Relaxed structures from a DFT study of La on Ge's site in GeO2 (P42/mnm)

They can include metastable forms and reference structures, such as a clean host or a free molecule. Learned potentials proposed many of the starting structures, and made any amorphous part.

A periodic cell (Ge31LaO64, charge -1), relaxed in r2SCAN with forces of up to 0.12 eV/Å left:
96
Lattice="0 8.8233 -5.7402 8.8233 0 -5.7402 -8.8233 0 -5.7402" pbc="T T T"
O 0.897 7.927 -15.6
O -1.361 7.439 -14.341
Ge 0.028 8.798 -14.265
O 0.843 3.518 -12.925
O -0.863 5.254 -12.896
Ge -2.203 6.617 -12.907
Ge 2.217 6.598 -12.912
O 0.87 7.939 -12.861
O -3.549 7.961 -12.911
O 5.302 7.963 -12.92
O -1.317 2.995 -11.479
O 3.093 3.126 -11.48
Ge 0.013 4.393 -11.48
Ge 4.393 4.397 -11.48
O 1.365 5.726 -11.48
O 5.671 5.691 -11.479
O -3.078 5.76 -11.48
O -5.778 7.481 -11.48
O -1.348 7.462 -11.48
O 3.087 7.455 -11.48
Ge -4.427 8.816 -11.48
Ge 4.431 8.8 -11.48
O -3.594 3.571 -10.073
O -0.862 5.254 -10.064
Ge -2.203 6.617 -10.052
O 0.869 7.939 -10.098
Ge 2.262 2.222 -10.034
Ge -2.269 2.279 -9.977
O 0.843 3.518 -10.034
O 5.241 3.549 -10.04
O -5.295 5.288 -10.04
O 3.542 5.268 -10.034
Ge 6.572 6.521 -10.029
Ge -6.652 6.647 -10.022
Ge 2.217 6.598 -10.048
O -3.549 7.961 -10.048
O 5.302 7.963 -10.039
O -0.953 1.067 -9.581
O 7.363 3.209 -8.659
Ge 0.028 8.798 -8.695
O 1.405 1.335 -8.583
O -3.169 1.417 -8.572
O 5.657 1.415 -8.647
O -5.752 3.076 -8.628
O 3.071 3.076 -8.591
O -1.458 3.207 -8.561
Ge -4.433 4.414 -8.607
Ge 0 4.404 -8.611
Ge 4.39 4.414 -8.613
O -7.458 5.712 -8.584
O -3.086 5.733 -8.636
O 1.366 5.712 -8.636
O 5.737 5.733 -8.583
O -1.361 7.441 -8.618
O -5.717 7.453 -8.58
O 3.107 7.453 -8.64
Ge -4.408 8.817 -8.606
Ge 4.415 8.818 -8.613
O 0.897 7.927 -7.36
O -5.258 0.847 -7.186
O 3.587 0.865 -7.152
Ge -6.562 2.222 -7.186
Ge -2.217 2.212 -7.164
Ge 2.209 2.2 -7.165
Ge 6.555 2.279 -7.243
O -3.581 3.55 -7.179
O 0.85 3.535 -7.171
O -5.281 5.269 -7.186
O -0.847 5.255 -7.188
O 3.529 5.288 -7.18
Ge -2.252 6.521 -7.19
Ge 2.171 6.647 -7.198
O -0.86 0.859 -7.117
O 5.229 3.57 -7.146
Ge -0.004 0.001 -5.74
La 8.492 0.248 -5.741
O 1.368 1.334 -5.74
O 5.863 1.292 -5.74
O -7.269 1.412 -5.74
O -3.084 1.353 -5.74
O -1.367 3.084 -5.74
O 3.053 3.08 -5.74
Ge 0.002 4.42 -5.739
Ge 4.36 4.46 -5.74
O 1.336 5.773 -5.74
O -1.433 7.194 -5.74
O -0.86 0.859 -4.363
O -5.258 0.847 -4.293
O 3.587 0.865 -4.328
Ge -2.217 2.212 -4.315
Ge 2.21 2.2 -4.314
O 0.85 3.535 -4.308
O -0.848 5.255 -4.292
O 1.407 1.334 -2.897
Ge -0.001 4.404 -2.868
O -0.947 1.074 -1.898

A periodic cell (Ge31LaO64, charge +1), relaxed in r2SCAN with forces of up to 0.35 eV/Å left:
96
Lattice="0 8.8233 -5.7402 8.8233 0 -5.7402 -8.8233 0 -5.7402" pbc="T T T"
O 0.874 7.929 -15.629
O -1.355 7.461 -14.352
O 3.09 7.462 -14.318
Ge 0.053 8.786 -14.24
O 0.854 3.519 -12.916
O -0.86 5.251 -12.901
Ge -2.198 6.617 -12.903
Ge 2.226 6.592 -12.9
O 0.875 7.92 -12.851
O -3.547 7.953 -12.907
O 5.313 7.956 -12.908
O -1.332 3.011 -11.475
O 3.095 3.106 -11.474
Ge 0.014 4.399 -11.474
Ge -4.469 4.476 -11.475
O 1.368 5.723 -11.472
O 5.677 5.68 -11.475
O -3.07 5.754 -11.475
O -5.781 7.479 -11.473
O -1.341 7.46 -11.474
O 3.09 7.453 -11.474
Ge -4.424 8.804 -11.473
Ge 0.004 8.819 -11.472
Ge 4.426 8.786 -11.473
O -3.606 3.578 -10.064
O 0.875 7.923 -10.094
Ge 2.261 2.206 -10.027
Ge -2.303 2.304 -9.988
O 0.856 3.521 -10.03
O 5.254 3.538 -10.026
O -0.862 5.246 -10.047
O -5.299 5.291 -10.032
O 3.548 5.263 -10.032
Ge 6.566 6.508 -10.02
Ge -6.645 6.643 -10.024
Ge -2.2 6.615 -10.048
Ge 2.227 6.595 -10.046
O -3.547 7.953 -10.039
O 5.313 7.954 -10.042
O -0.834 1.187 -9.575
Ge 0.05 8.784 -8.701
O 1.427 1.311 -8.568
O -3.12 1.382 -8.585
O 5.693 1.389 -8.626
O -5.752 3.07 -8.618
O 3.073 3.071 -8.588
O -1.428 3.167 -8.555
O 7.397 3.165 -8.649
Ge -8.799 4.404 -8.598
Ge -4.444 4.416 -8.601
Ge 0.028 4.405 -8.61
Ge 4.381 4.416 -8.606
O -7.462 5.73 -8.585
O -3.087 5.729 -8.635
O 1.359 5.734 -8.62
O 5.739 5.73 -8.573
O -1.353 7.45 -8.601
O 3.09 7.464 -8.629
Ge -4.404 8.809 -8.601
Ge 4.42 8.807 -8.607
O 0.871 7.932 -7.312
O -5.245 0.848 -7.179
Ge -6.564 2.206 -7.179
Ge 2.228 2.193 -7.156
Ge 6.524 2.3 -7.222
O -3.571 3.535 -7.183
O 0.86 3.527 -7.17
O -0.867 5.214 -7.191
O -5.276 5.261 -7.175
O 3.524 5.292 -7.176
Ge -2.26 6.51 -7.191
Ge 2.178 6.647 -7.182
O -0.853 0.854 -7.117
O 3.609 0.867 -7.144
Ge -2.221 2.184 -7.149
O 5.219 3.576 -7.142
La 8.396 0.269 -5.724
O -3.082 1.336 -5.732
O 1.379 1.323 -5.733
O 5.873 1.285 -5.732
O -7.296 1.394 -5.733
O -1.362 3.064 -5.734
O 3.059 3.08 -5.733
Ge -4.426 4.38 -5.733
Ge 0.006 4.396 -5.733
O 1.325 5.765 -5.734
O -1.392 7.14 -5.737
O -5.247 0.847 -4.29
O -0.853 0.855 -4.349
O 3.606 0.867 -4.32
Ge -2.219 2.188 -4.315
Ge 2.224 2.192 -4.309
O 0.859 3.527 -4.297
O -0.866 5.218 -4.278
O 1.417 1.315 -2.895
O -0.866 1.147 -1.885

A periodic cell (Ge31LaO64, atomic moments summing to 0.9 μB), relaxed in r2SCAN with forces of up to 0.11 eV/Å left:
96
Lattice="0 8.8233 -5.7402 8.8233 0 -5.7402 -8.8233 0 -5.7402" pbc="T T T"
O 0.871 7.946 -15.644
O 1.352 5.735 -14.33
O -1.358 7.45 -14.347
O 3.082 7.468 -14.325
Ge 0.05 8.779 -14.254
O 0.844 3.523 -12.923
O -0.871 5.25 -12.9
Ge -2.207 6.622 -12.908
Ge 2.219 6.595 -12.91
O 0.872 7.933 -12.855
O -3.554 7.963 -12.914
O 5.3 7.963 -12.917
O -1.33 2.999 -11.479
O 3.098 3.12 -11.48
Ge 0.013 4.403 -11.48
O 1.362 5.728 -11.479
O 5.673 5.691 -11.479
O -3.084 5.766 -11.479
O -5.787 7.487 -11.48
O -1.348 7.466 -11.479
O 3.083 7.454 -11.48
Ge -4.43 8.815 -11.48
Ge 4.416 8.791 -11.48
O -3.611 3.589 -10.073
O -0.871 5.251 -10.059
Ge -2.207 6.622 -10.051
O 0.872 7.933 -10.105
Ge 2.26 2.22 -10.037
Ge -2.312 2.309 -9.993
O 0.844 3.523 -10.036
O 5.25 3.549 -10.031
O -5.307 5.3 -10.036
O 3.54 5.27 -10.037
Ge 6.57 6.521 -10.031
Ge 2.219 6.595 -10.05
Ge -6.659 6.652 -10.03
O -3.554 7.962 -10.045
O 5.3 7.963 -10.042
O -0.912 1.104 -9.594
Ge 0.051 8.78 -8.706
O 1.406 1.327 -8.582
O -3.143 1.401 -8.588
O 5.683 1.398 -8.631
O -5.756 3.078 -8.626
O 3.067 3.078 -8.593
O -1.432 3.163 -8.575
O 7.389 3.166 -8.645
Ge -8.813 4.41 -8.605
Ge -4.447 4.426 -8.604
Ge 0.01 4.41 -8.614
Ge 4.376 4.425 -8.616
O -3.088 5.738 -8.636
O 1.352 5.735 -8.629
O 5.734 5.738 -8.583
O -1.359 7.453 -8.611
O 3.082 7.468 -8.634
Ge -4.414 8.815 -8.605
Ge 4.41 8.815 -8.614
O 0.871 7.946 -7.316
O -5.252 0.854 -7.187
O 3.591 0.871 -7.151
Ge -6.563 2.22 -7.183
Ge -2.223 2.203 -7.16
Ge 2.209 2.202 -7.165
Ge 6.512 2.31 -7.226
O -3.573 3.549 -7.188
O 0.849 3.537 -7.174
O -0.865 5.235 -7.194
O -5.283 5.27 -7.182
O 3.516 5.3 -7.184
Ge -2.253 6.522 -7.188
Ge 2.164 6.653 -7.189
O -0.859 0.855 -7.131
O 5.212 3.589 -7.146
Ge -0.008 0.005 -5.739
La 8.44 0.289 -5.74
O -3.082 1.345 -5.739
O 1.365 1.334 -5.74
O 5.862 1.292 -5.74
O -7.289 1.409 -5.74
O -1.366 3.071 -5.74
O 3.05 3.086 -5.74
Ge -4.424 4.392 -5.74
Ge -0.002 4.412 -5.739
Ge 4.34 4.484 -5.74
O 1.322 5.776 -5.739
O -1.416 7.197 -5.738
O -5.252 0.855 -4.292
O -0.859 0.855 -4.348
O 3.591 0.872 -4.329
Ge -2.223 2.203 -4.319
Ge 2.209 2.202 -4.315
O 0.849 3.537 -4.304
O -0.865 5.235 -4.285
O 1.409 1.326 -2.898
O -0.904 1.112 -1.885

A periodic cell (Ge77LaO156, charge -1), relaxed in r2SCAN with forces of up to 0.20 eV/Å left:
234
Lattice="0 13.235 2.8701 -13.235 0 2.8701 8.8233 4.4117 11.4803" pbc="T T T"
O -5.257 0.862 1.423
O -0.859 5.265 1.424
Ge -2.259 2.271 1.506
O -0.966 1.045 1.898
O -11.655 1.448 2.87
O -7.469 1.35 2.867
O -3.18 1.43 2.924
O 1.401 1.356 2.893
O -5.756 3.066 2.869
O -1.453 3.209 2.933
Ge -8.793 4.443 2.871
Ge -4.424 4.42 2.882
Ge -0.008 4.422 2.88
O -3.068 5.751 2.87
O 1.352 5.754 2.87
O -1.357 7.47 2.867
Ge -4.455 8.781 2.871
Ge -0.002 8.829 2.869
O -1.452 11.605 2.869
O -9.634 0.879 4.325
Ge -6.62 2.207 4.308
Ge -2.212 2.212 4.328
Ge 2.209 2.204 4.314
Ge -10.951 2.255 4.32
O -12.377 3.549 4.324
O -7.938 3.577 4.316
O -3.579 3.567 4.322
O 0.85 3.552 4.311
O -9.658 5.302 4.316
O -5.29 5.287 4.303
O -0.836 5.308 4.32
Ge -11.024 6.618 4.308
Ge -6.636 6.628 4.314
Ge -2.21 6.618 4.308
Ge 2.202 6.621 4.305
O -3.584 7.931 4.318
O -7.977 7.973 4.31
O 0.857 7.958 4.301
O -0.883 9.625 4.329
O -9.696 9.694 4.31
O -5.307 9.654 4.318
Ge -2.268 10.93 4.323
Ge -6.621 11.023 4.309
O -3.547 12.371 4.32
O 0.901 12.34 4.518
O -5.761 3.063 5.743
O 3.068 3.061 5.741
Ge -8.811 4.429 5.745
Ge -4.425 4.421 5.729
Ge 0.001 4.418 5.743
O -7.484 5.774 5.745
O -3.064 5.754 5.741
O 1.349 5.759 5.74
O -10.177 7.486 5.744
O -5.78 7.479 5.744
O -1.355 7.475 5.75
O 3.054 7.483 5.739
Ge -8.844 8.842 5.742
Ge -4.436 8.805 5.747
Ge 0.008 8.81 5.75
O -11.921 10.204 5.739
O -7.488 10.176 5.744
O -10.203 11.913 5.738
O -5.755 11.883 5.739
O -1.366 11.851 5.75
Ge -8.832 13.235 5.739
Ge -4.419 13.24 5.749
O -10.146 3.095 5.762
O -1.357 3.079 5.756
O -3.098 10.141 5.767
O 1.372 10.122 5.769
Ge 0.025 13.219 5.849
O -5.283 5.282 7.149
Ge -6.621 2.203 7.174
Ge -2.211 2.209 7.181
O -7.959 3.563 7.179
O -3.559 3.555 7.155
O 0.865 3.556 7.175
O 5.272 3.559 7.17
O 3.526 5.25 7.164
O -9.681 5.28 7.178
O -0.849 5.276 7.179
Ge -6.636 6.632 7.177
Ge -2.206 6.617 7.173
Ge 2.208 6.614 7.173
O 0.851 7.945 7.186
O -7.981 7.978 7.17
O -3.568 7.954 7.179
O -9.701 9.698 7.171
O -5.282 9.681 7.178
O -0.859 9.672 7.184
O 3.549 9.684 7.183
Ge -6.623 11.032 7.175
Ge -2.199 11.032 7.182
Ge 2.21 11.022 7.181
Ge -11.058 11.057 7.199
O -7.962 12.376 7.171
O -3.554 12.382 7.181
O -5.3 14.076 7.187
O 0.865 12.365 7.257
O -0.861 14.097 7.266
O -5.759 3.056 8.595
O -1.339 3.06 8.605
O 3.074 3.056 8.612
Ge -8.827 4.413 8.608
Ge -4.417 4.417 8.559
Ge 0.008 4.41 8.608
Ge 4.41 4.415 8.603
O -7.492 5.77 8.598
O -3.054 5.756 8.595
O 1.361 5.754 8.612
O 5.646 5.84 8.556
O -5.774 7.494 8.597
O -1.351 7.48 8.612
O 3.071 7.472 8.609
Ge -8.842 8.839 8.602
Ge -4.413 8.828 8.607
Ge 0 8.82 8.613
Ge 4.41 8.823 8.593
O -7.484 10.177 8.609
O -3.058 10.166 8.607
O 1.35 10.162 8.616
O -10.123 11.861 8.641
O -5.763 11.889 8.608
O -1.35 11.885 8.629
O 3.069 11.883 8.616
Ge -8.815 13.227 8.619
Ge -4.419 13.234 8.613
Ge 4.414 13.232 8.613
O -7.475 14.584 8.618
O -3.077 14.589 8.625
O 1.353 14.584 8.629
Ge -0.005 13.241 8.663
O -3.545 3.539 9.965
O 0.883 3.557 10.037
O -5.272 5.273 9.955
O -0.836 5.275 10.035
Ge -6.624 6.625 10.024
Ge -2.201 6.614 10.037
Ge 2.213 6.614 10.043
Ge 6.567 6.679 9.976
O -7.988 7.976 10.015
O -3.563 7.96 10.039
O 0.87 7.966 10.042
O -5.245 9.718 10.031
O -0.85 9.688 10.045
O 3.547 9.686 10.033
Ge -6.615 11.027 10.042
Ge -2.208 11.024 10.048
Ge 2.202 11.03 10.036
O -3.559 12.368 10.044
O 5.263 12.358 10.042
O -5.276 14.085 10.049
O 3.545 14.081 10.045
Ge 2.209 15.44 10.05
O 3.57 5.271 10.057
O 5.245 7.979 10.06
O -7.947 12.38 10.056
O 0.859 12.374 10.071
O -9.667 14.096 10.057
O -0.862 14.098 10.075
Ge -4.385 4.392 11.371
O -5.864 7.62 11.418
Ge 0.014 4.402 11.471
Ge 4.428 4.393 11.481
La 8.537 4.649 11.48
O 5.858 5.703 11.481
O -3.008 5.765 11.458
O 1.364 5.757 11.474
O 7.518 7.402 11.481
O -1.32 7.505 11.46
O 3.069 7.481 11.477
Ge -4.417 8.829 11.472
Ge 0.018 8.835 11.476
Ge 4.378 8.853 11.477
O -7.473 10.16 11.478
O -3.056 10.16 11.48
O 1.355 10.173 11.474
O 5.753 10.159 11.477
O -5.759 11.877 11.482
O -1.351 11.89 11.481
O 3.055 11.875 11.475
Ge -4.413 13.227 11.478
Ge -0.001 13.233 11.497
Ge 4.392 13.209 11.475
O 5.726 14.549 11.453
O -7.478 14.582 11.486
O -3.061 14.571 11.475
O 1.343 14.585 11.481
O -5.374 5.457 12.452
O -0.807 5.288 12.893
Ge 2.208 6.618 12.913
Ge -2.127 6.665 12.901
O -3.552 7.958 12.898
O 0.889 7.987 12.906
O 5.24 7.984 12.898
O -5.268 9.673 12.926
O -0.83 9.712 12.904
O 3.539 9.693 12.922
Ge -6.617 11.019 12.913
Ge -2.197 11.023 12.915
Ge 2.192 11.034 12.91
Ge 6.614 11.024 12.913
O -3.56 12.35 12.906
O 5.242 12.339 12.905
O 0.856 12.375 12.926
O 7.942 14.035 12.888
O -5.273 14.076 12.908
O -0.853 14.087 12.913
O 3.519 14.06 12.902
Ge 6.556 15.34 12.897
Ge -6.612 15.441 12.909
Ge -2.198 15.432 12.907
Ge 2.209 15.431 12.915
O 5.278 16.781 12.903
O -5.763 11.872 14.343
Ge -4.402 13.216 14.34
O -3.036 14.53 14.319
O -5.778 16.26 14.34
O -1.296 16.269 14.318
O -1.273 7.566 14.35
Ge -4.394 8.809 14.351
O -3.049 10.158 14.351
O 1.348 10.186 14.352
O -1.351 11.893 14.351
O 3.041 11.879 14.352
Ge -0.013 13.246 14.36
O 5.654 14.494 14.35
O 1.341 14.583 14.351
O 3.076 16.283 14.352
O -3.509 16.749 15.572
O -3.551 12.365 15.788
Ge -2.233 15.466 15.759
O 0.867 16.785 15.788

A periodic cell (Ge77LaO156, atomic moments summing to 0.9 μB), relaxed in r2SCAN:
234
Lattice="0 13.235 2.8701 -13.235 0 2.8701 8.8233 4.4117 11.4803" pbc="T T T"
O -5.247 0.866 1.422
O -0.862 5.255 1.425
Ge -2.296 2.301 1.491
O -0.927 1.071 1.887
O -7.461 1.347 2.867
O 1.404 1.343 2.891
O -11.669 1.438 2.869
O -3.148 1.41 2.908
O -5.751 3.066 2.869
O -1.426 3.17 2.918
Ge -8.791 4.442 2.872
Ge -4.434 4.432 2.887
Ge 0.009 4.427 2.877
O -3.067 5.749 2.869
O -7.475 5.775 2.873
O 1.356 5.758 2.869
O -5.781 7.47 2.873
O -1.351 7.464 2.867
Ge -4.452 8.783 2.872
Ge 0.001 8.822 2.87
O -1.437 11.62 2.87
O -9.631 0.877 4.321
Ge -10.947 2.249 4.317
Ge -6.616 2.207 4.308
Ge -2.213 2.206 4.332
Ge 2.215 2.202 4.313
O -12.376 3.544 4.32
O 0.854 3.547 4.307
O -7.937 3.573 4.315
O -3.57 3.563 4.311
O -9.659 5.298 4.316
O -5.287 5.286 4.309
O -0.843 5.29 4.313
Ge -11.017 6.621 4.309
Ge -6.635 6.629 4.315
Ge -2.209 6.616 4.308
Ge 2.21 6.621 4.307
O -3.577 7.935 4.317
O -7.974 7.973 4.312
O 0.864 7.96 4.302
O -0.879 9.626 4.326
O -9.693 9.694 4.311
O -5.3 9.657 4.319
Ge -2.262 10.928 4.32
Ge -6.621 11.017 4.311
O -3.539 12.373 4.315
O 0.883 12.355 4.468
O -5.754 3.061 5.741
O 3.07 3.061 5.742
Ge -8.808 4.427 5.745
Ge -4.418 4.417 5.73
Ge 0.005 4.414 5.742
O -7.481 5.772 5.746
O -3.06 5.75 5.739
O 1.352 5.758 5.739
O -10.173 7.486 5.745
O -5.775 7.478 5.745
O -1.348 7.469 5.747
O 3.061 7.481 5.741
Ge -8.839 8.839 5.745
Ge -4.431 8.804 5.747
Ge 0.008 8.808 5.748
O -11.918 10.201 5.739
O -7.485 10.173 5.747
O -10.199 11.912 5.739
O -5.755 11.881 5.739
O -1.357 11.863 5.743
Ge -8.822 13.233 5.74
Ge -4.42 13.231 5.747
O -10.147 3.091 5.76
O -1.351 3.071 5.751
O -3.091 10.146 5.766
O 1.361 10.144 5.761
Ge 0.052 13.196 5.859
Ge -6.616 2.203 7.175
Ge -2.207 2.209 7.182
O -7.956 3.559 7.179
O -3.553 3.552 7.155
O 0.869 3.554 7.174
O 5.278 3.559 7.173
O -9.678 5.277 7.179
O -5.278 5.28 7.15
O -0.847 5.271 7.177
O 3.54 5.256 7.169
Ge -6.628 6.629 7.175
Ge -2.202 6.613 7.172
Ge 2.21 6.612 7.174
O -7.975 7.974 7.172
O -3.562 7.953 7.179
O 0.858 7.951 7.184
O -9.696 9.696 7.175
O -5.277 9.678 7.18
O -0.856 9.674 7.18
O 3.552 9.685 7.173
Ge -6.62 11.027 7.178
Ge -2.196 11.033 7.181
Ge 2.218 11.018 7.182
Ge -11.05 11.05 7.19
O -7.96 12.371 7.173
O -3.549 12.381 7.178
O -5.286 14.081 7.183
O -0.854 14.092 7.247
O 0.873 12.357 7.261
O -5.754 3.059 8.597
O -1.334 3.058 8.606
Ge -8.824 4.409 8.608
Ge -4.413 4.417 8.557
Ge 0.012 4.409 8.607
Ge 4.408 4.406 8.605
O -7.486 5.764 8.599
O -3.052 5.753 8.597
O 1.366 5.752 8.612
O 5.678 5.82 8.573
O -5.767 7.487 8.6
O -1.347 7.478 8.61
O 3.074 7.474 8.609
Ge -8.832 8.832 8.601
Ge -4.407 8.825 8.608
Ge 0.002 8.821 8.612
Ge 4.401 8.833 8.59
O -7.479 10.173 8.612
O -3.057 10.167 8.608
O 1.353 10.162 8.614
O -10.144 11.877 8.632
O -5.759 11.885 8.609
O -1.347 11.887 8.625
O 3.073 11.884 8.614
Ge -8.81 13.23 8.618
Ge -4.416 13.23 8.613
Ge 4.419 13.234 8.613
O -7.468 14.581 8.616
O -3.072 14.583 8.623
O 1.354 14.582 8.625
Ge -0.005 13.244 8.663
O -3.535 3.53 9.961
O 0.88 3.551 10.04
O -5.264 5.267 9.972
O -0.831 5.274 10.035
Ge -6.623 6.618 10.019
Ge -2.195 6.613 10.037
Ge 2.212 6.617 10.044
Ge 6.531 6.71 9.99
O -7.979 7.972 10.027
O -3.559 7.957 10.043
O 0.87 7.966 10.042
O -5.251 9.702 10.038
O -0.849 9.687 10.044
O 3.541 9.694 10.029
Ge -6.614 11.026 10.044
Ge -2.203 11.027 10.047
Ge 2.198 11.037 10.037
O -3.556 12.367 10.045
O 5.267 12.361 10.043
O -5.271 14.085 10.048
O 3.549 14.083 10.045
Ge 2.211 15.438 10.049
O 3.58 5.276 10.057
O 5.232 7.994 10.063
O -7.95 12.376 10.053
O 0.859 12.376 10.069
O -9.662 14.097 10.055
O -0.86 14.098 10.073
Ge -4.358 4.371 11.36
O -5.837 7.582 11.432
Ge 0.018 4.404 11.472
Ge 4.415 4.381 11.481
La 8.491 4.693 11.48
O 5.864 5.702 11.481
O -3.004 5.753 11.459
O 1.37 5.754 11.475
O 7.512 7.401 11.481
O -1.321 7.502 11.461
O 3.071 7.484 11.477
Ge -4.399 8.834 11.475
Ge 0.019 8.836 11.477
Ge 4.36 8.874 11.479
O -7.473 10.159 11.479
O -3.053 10.165 11.483
O 1.354 10.175 11.474
O 5.752 10.16 11.477
O -5.755 11.875 11.483
O -1.348 11.892 11.481
O 3.056 11.878 11.476
Ge -4.41 13.227 11.478
Ge 0 13.235 11.496
Ge 4.395 13.211 11.475
O -7.472 14.583 11.486
O -3.056 14.569 11.476
O 1.344 14.583 11.481
O 5.733 14.555 11.455
O 3.073 16.29 11.484
O -5.332 5.485 12.463
O -0.804 5.287 12.897
Ge 2.208 6.621 12.913
Ge -2.121 6.659 12.903
O -3.551 7.953 12.902
O 0.888 7.985 12.907
O 5.228 7.999 12.897
O -5.272 9.663 12.924
O -0.831 9.709 12.906
O 3.533 9.701 12.926
Ge -6.617 11.022 12.914
Ge -2.191 11.027 12.916
Ge 2.188 11.041 12.911
Ge 6.614 11.026 12.913
O 5.247 12.344 12.906
O -3.553 12.357 12.909
O 0.855 12.379 12.926
O 7.946 14.036 12.892
O -5.269 14.079 12.911
O -0.851 14.088 12.919
O 3.525 14.064 12.904
Ge 6.562 15.338 12.901
Ge -6.607 15.443 12.91
Ge -2.188 15.424 12.907
Ge 2.208 15.427 12.915
O 5.286 16.784 12.907
O -1.275 7.559 14.35
O -5.757 11.867 14.344
Ge -4.402 13.216 14.342
O -3.047 14.551 14.329
O -5.768 16.273 14.348
O -1.317 16.285 14.328
Ge -4.385 8.818 14.351
O -3.047 10.162 14.351
O -1.347 11.895 14.352
Ge -0.008 13.244 14.363
O 5.663 14.499 14.35
O 1.343 14.58 14.353
O 3.073 16.281 14.352
O -3.527 16.767 15.622
O -3.546 12.368 15.788
Ge -2.225 15.46 15.77
O 0.867 16.781 15.787

A periodic cell (Ge31LaO64, net moment 1 μB), relaxed in HSE06 with forces of up to 0.14 eV/Å left:
96
Lattice="0 8.8233 -5.7402 8.8233 0 -5.7402 -8.8233 0 -5.7402" pbc="T T T"
O 0.869 7.951 -15.629
O 1.354 5.74 -14.33
O -1.365 7.44 -14.339
O 3.075 7.464 -14.325
Ge 4.408 8.813 -14.344
Ge 0.058 8.767 -14.244
O 0.846 3.535 -12.924
O -0.868 5.245 -12.898
Ge -2.209 6.622 -12.909
Ge 2.223 6.59 -12.91
O 0.87 7.939 -12.85
O -3.563 7.965 -12.913
O 5.284 7.96 -12.917
O -1.326 2.988 -11.479
O 3.113 3.128 -11.48
Ge 0.018 4.408 -11.48
O 1.368 5.734 -11.48
O 5.672 5.681 -11.479
O -3.081 5.768 -11.48
O 3.077 7.448 -11.48
O -5.8 7.496 -11.48
O -1.357 7.46 -11.48
Ge -4.43 8.816 -11.48
Ge 4.409 8.786 -11.48
O -3.609 3.591 -10.071
O -0.868 5.245 -10.061
O 0.87 7.939 -10.109
Ge 2.27 2.231 -10.035
Ge -2.317 2.316 -9.992
O 0.846 3.535 -10.036
O 5.248 3.553 -10.027
O -5.301 5.295 -10.039
O 3.544 5.266 -10.034
Ge 6.567 6.519 -10.032
Ge -2.209 6.623 -10.05
Ge 2.224 6.59 -10.05
Ge -6.664 6.658 -10.029
O -3.563 7.965 -10.046
O 5.284 7.96 -10.042
O -0.922 1.056 -9.601
Ge 0.058 8.769 -8.716
O 1.406 1.341 -8.58
O -3.129 1.399 -8.59
O 5.695 1.398 -8.629
O -5.755 3.078 -8.627
O -1.424 3.139 -8.581
O 3.068 3.078 -8.592
O 7.398 3.141 -8.639
Ge -8.817 4.412 -8.605
Ge -4.447 4.428 -8.602
Ge 0.007 4.412 -8.614
Ge 4.376 4.428 -8.617
O -3.086 5.739 -8.631
O 1.355 5.741 -8.63
O 5.737 5.739 -8.588
O -1.365 7.441 -8.62
O 3.075 7.464 -8.634
Ge 4.408 8.813 -8.615
O 0.869 7.951 -7.331
O -5.245 0.856 -7.188
O 3.592 0.865 -7.151
Ge -6.553 2.231 -7.184
Ge -2.224 2.208 -7.16
Ge 2.204 2.204 -7.166
Ge 6.508 2.316 -7.228
O -3.575 3.554 -7.192
O 0.848 3.551 -7.173
O -0.864 5.233 -7.192
O -5.279 5.266 -7.185
O 3.522 5.295 -7.18
Ge -2.257 6.52 -7.187
Ge 2.159 6.658 -7.19
O -0.85 0.844 -7.132
O 5.215 3.591 -7.148
Ge -0.01 0.005 -5.739
La 8.458 0.299 -5.739
O 1.366 1.344 -5.74
O 5.868 1.296 -5.74
O -7.276 1.444 -5.74
O -3.073 1.351 -5.739
O -1.367 3.064 -5.74
O 3.048 3.08 -5.74
Ge -4.418 4.391 -5.74
Ge -0.002 4.416 -5.739
Ge 4.34 4.484 -5.74
O 1.316 5.793 -5.739
O -1.457 7.214 -5.739
O -0.85 0.844 -4.348
O -5.245 0.856 -4.291
O 3.592 0.865 -4.329
Ge -2.223 2.208 -4.319
Ge 2.205 2.205 -4.314
O 0.848 3.55 -4.306
O -0.864 5.233 -4.288
O 1.408 1.341 -2.9
O -0.917 1.059 -1.877
